Calculated properties

Task: estimate the DFT (r2SCAN) result for BeB2O4 (space group No. 9).
Answer: magnetic moment 0.00 μB per atom

Task: estimate the r2SCAN+U+rVV10 result for Pb3FeSb8O24 (space group No. 162) (remark: the magnetic order is undecided).
Answer: magnetic moment 0.11 μB per atom

Q: What does DFT (r2SCAN) give for W4Co11Al5 (space group No. 87)?
A: The magnetic moment is 0.70 μB per atom.

Q: What does DFT (PBE) give for Zr5Sn3 (space group No. 193)?
A: The magnetic moment is 0.00 μB per atom.

Task: estimate the DFT (PBE) result for delafossite KErSe2 (remark: 4f moments left out).
Answer: magnetic moment 0.00 μB per atom

Q: What does DFT (r2SCAN) give for Rb4F7 (space group I23)?
A: The magnetic moment is 0.27 μB per atom.

Q: What does r2SCAN+rVV10 give for ThIBr (space group No. 194)?
A: The magnetic moment is 0.00 μB per atom.

Q: What does r2SCAN+U give for rhombohedral chromium(III) chloride (remark: the magnetic order is undecided)?
A: The magnetic moment is 0.75 μB per atom.
When it is measured, the saturation moment per atom is 0.72 μB (in a saturating field, magnetometry).